First-principles data

Eu3InO (space group Pm-3m) by r2SCAN => volume per atom 25.4 Å³/atom
In2ZnGeN4 (space group I-42m) by HSE06 => volume per atom 13.3 Å³/atom
PbPd4GeAs2 (space group Imm2) by r2SCAN+rVV10 => volume per atom 17.9 Å³/atom
Cu13Pd2 (space group P-1) by r2SCAN => volume per atom 12.0 Å³/atom
Al13Rh4 (space group C2/m) by r2SCAN => volume per atom 15.4 Å³/atom
ZnBeGe2N4 (space group Pc) by HSE06 => volume per atom 10.2 Å³/atom
Sc4As2O (space group I4/mmm) by r2SCAN+rVV10 => volume per atom 17.5 Å³/atom
PtTiO4 (space group Cmmm) by HSE06 => volume per atom 10.5 Å³/atom
SrGa4 (space group I4/mmm) by r2SCAN => volume per atom 21.0 Å³/atom; vs experiment: volume = 21.22 Å³/atom (120 K, diffraction)
HeZr3Ni6Si6 (space group P-1), no spin by r2SCAN => volume per atom 13.2 Å³/atom
Mn2Na2S3 (space group C2/c) by r2SCAN+rVV10 => volume per atom 20.7 Å³/atom
CaV2O10P2 (space group Fdd2) by HSE06 => volume per atom 11.1 Å³/atom; vs experiment: volume = 11.15 Å³/atom (293 K, diffraction)